Computed values

With PET-OMAD-S (machine-learned potential), we obtain for TaNbP2 in Pc a V/N of 16 Å3/atom.
With revPBE, we obtain for hcp Hf (at 4 GPa) a V/N of 22 Å3/atom. Experiment gives Hf (P63/mmc) at ambient pressure a volume of 22.35 Å³/atom (diffraction).
With DFT-PBE, we obtain for tetragonal PtS (at 7.5 GPa) a V/N of 18 Å3/atom. In the lab, PtS (P42/mmc) at ambient pressure shows a volume of 18.36 Å³/atom (diffraction).
With PET-OMAD-S (machine-learned potential), we obtain for Li7Mg in No. 187 a V/N of 20 Å3/atom.